According to PET-OMat-S+D3(BJ) (machine-learned potential), Al8Se5S3 (Pm) (biaxial ε_∥ = +0.8%, (001) plane) has a cell volume per atom of 23.7 Å³ per atom.
At the DFT (PBE) level, CuInCr4S8 (F-43m) shows a cell volume per atom of 18.5 Å³ per atom.
According to DFT (PBEsol), zinc blende ZnS (uniaxial strain ∥ [111]: +2%) has a cell volume per atom of 19.4 Å³ per atom. Experiment gives unstrained ZnS (F-43m) a volume of 19.84 Å³/atom (diffraction).
According to PET-OMat-S (machine-learned potential), tetragonal Ruddlesden-Popper Sr3Hf2O7 has a cell volume per atom of 14.9 Å³ per atom.
According to PET-OMat-S (machine-learned potential), Sn3GeO8 (P2) has a cell volume per atom of 11.6 Å³ per atom.
According to AM05, PtNi3Cu2Al4 (P3m1) has a cell volume per atom of 13.6 Å³ per atom.
At the DFT (PBEsol) level, KLaTiO4 (P4/nmm) (+1% biaxial strain in the (001) plane) shows a cell volume per atom of 14.1 Å³ per atom. Experiment gives unstrained KLaTiO4 (P4/nmm) a volume of 14.20 Å³/atom (298 K, diffraction).
According to SevenNet-l3i5 (machine-learned potential), Sn2CO6 (C222) has a cell volume per atom of 16.9 Å³ per atom.